Computed values

| crystal | space group | case | theory | volume [Å³ per atom] | experiment |
|---|---|---|---|---|---|
| F4 Lu1 Tl1 | R-3m, rhombohedral | - | PBE | 17.3 | - |
| Cl8 O4 W3 | P1, triclinic | - | r2SCAN+rVV10 | 22.1 | - |
| Fe2 Mg1 | Fd-3m, cubic | - | PBE | 13.6 | - |
| La2 Mn1 O6 Y1 | P21/c, monoclinic | - | r2SCAN+rVV10 | 13.8 | - |
| S6 Sn1 Sr1 Zr2 | Pmn21, orthorhombic | - | r2SCAN | 23.4 | - |
| F6 Pt1 Xe1 | P-1, triclinic | - | r2SCAN+D4 | 16.9 | - |
| Ag1 Cs6 Sb1 Te1 | Imm2, orthorhombic | - | r2SCAN+rVV10 | 58.3 | - |
| Ag1 Cs1 F6 Mn1 | Imma, orthorhombic | - | r2SCANh | 16.5 | - |
| Al1 La1 Sm1 | Pnma, orthorhombic | - | r2SCAN | 29.3 | - |
| As3 Ca1 | P-1, triclinic | - | r2SCAN+rVV10 | 23.0 | volume 22.86 Å³/atom (diffraction) |
| Ca1 Mn1 Sn1 | P4/nmm, tetragonal | - | r2SCAN+rVV10 | 24.8 | volume 25.13 Å³/atom (diffraction) |
| Au1 Cs1 Li4 | I4/mcm, tetragonal | - | r2SCAN | 30.9 | - |
| Br3 Cl3 Cr1 Ru1 | R3, rhombohedral | - | r2SCAN+U | 26.0 | - |
| In1 Na2 S4 Sb1 | R-3m, rhombohedral | - | r2SCAN | 21.9 | - |
| Cl2 Mn1 O6 Rb2 V2 | Cm, monoclinic | - | r2SCAN+U | 19.0 | - |
| Bi1 Cs1 Hf2 O6 | Pmn21, orthorhombic | - | r2SCAN | 15.2 | - |
| lanthanum diselenide | P21/c, monoclinic | - | r2SCAN+rVV10 | 26.0 | - |
| Mg3 O4 Ti1 | P2/c, monoclinic | spin-restricted | r2SCAN | 9.5 | - |
| Hf1 Li1 N3 Zr1 | R-3m, rhombohedral | - | r2SCAN | 11.3 | - |
| Ca3Pd8Sn3 | Pm-3m | - | r2SCAN | 21.2 | - |
| As1 Br3 Cl3 Cs3 | R3c, rhombohedral | - | r2SCAN+rVV10 | 39.3 | - |
| K2 O3 Pb2 | I213, cubic | - | r2SCAN | 21.5 | volume 21.31 Å³/atom (diffraction) |
| lutetium oxyfluoride | F-43m, cubic | - | r2SCAN+rVV10 | 12.2 | - |
| TlAsO3 | Pbcm | - | PBE | 18.6 | - |
| TlSn2I5 | I4/mcm | - | HSE06+D3 | 34.6 | - |
| F3 I1 Pb2 | P-3m1, trigonal | - | PBE | 21.5 | - |
| Co1 Fe1 Mn1 O4 | Imma, orthorhombic | - | r2SCAN+U | 10.6 | - |
| Ru2MnIn | Fm-3m | - | r2SCAN | 14.9 | - |
| Cl6 Cs1 K1 V2 | P-6m2, hexagonal | - | r2SCAN+rVV10 | 25.3 | - |
| Ca1 P1 Pt1 | Pmc21, orthorhombic | - | r2SCAN | 19.7 | - |
| KLaAlF7 | P21 | - | r2SCANh | 13.9 | - |
| rhombohedral Ba2BiSbO6 | - | - | r2SCAN | 15.7 | volume 15.66 Å³/atom (diffraction) |